First-principles data

## AlVO$_3$ (R3c), AFM stacking of FM (0001) layers
PBE results
volume: 9.5 Å³ per atom

## SnTaS$_2$ (P6$_3$/mmc)
r²SCAN results
volume: 21.0 Å³ per atom
experiment: volume = 20.49 Å³/atom (diffraction)

## Fe2Bi3O7 (Cc)
PBE+U results
volume: 14.4 Å³ per atom

## AlCuAgRh (F$\bar{4}$3m)
PBE results
volume: 14.5 Å³ per atom

## Ga$_3$InSb$_4$ (Pm), -3% [001] uniaxial strain
PET-MAD-S 1.6 (machine-learned potential) results
volume: 29.9 Å³ per atom

## Ge5Sn3 (P3m1)
PET-OMat-S (machine-learned potential) results
volume: 28.5 Å³ per atom

## AlY$_3$N$_4$ (Pm)
PBEsol results
volume: 15.4 Å³ per atom

## lutetium fluoride (P$\bar{3}$m1), -3.6% [0001] uniaxial strain
LDA results
volume: 12.8 Å³ per atom

## BaRh2Ge2 (I4/mmm)
LDA results
volume: 20.1 Å³ per atom

## BiBa$_4$Sb (I4mm), biaxial ε$_∥$ = -1%, (001) plane
PBEsol results
volume: 41.3 Å³ per atom

## strontium disilicide (I4/mmm)
MACE-MPA-0 (machine-learned potential) results
volume: 28.1 Å³ per atom
experiment: SrSi2 (P4332): volume = 23.26 Å³/atom (diffraction)

## Ga$_2$TeSe (R3m)
revPBE+D3 results
volume: 28.7 Å³ per atom

## In2GaAs2Sb (Cm), +0.8% biaxial strain in the (100) plane
PET-OMat-S (machine-learned potential) results
volume: 30.0 Å³ per atom

## Al8As7Sb (Pm), -1.2% uniaxial strain along [010]
PBEsol results
volume: 23.5 Å³ per atom

## Hf2ZrSnO8 (Pmm2)
r²SCAN results
volume: 11.3 Å³ per atom

## diniobium carbide (P$\bar{3}$m1), biaxial ε$_∥$ = -0.5%, (0001) plane
r²SCAN results
volume: 14.0 Å³ per atom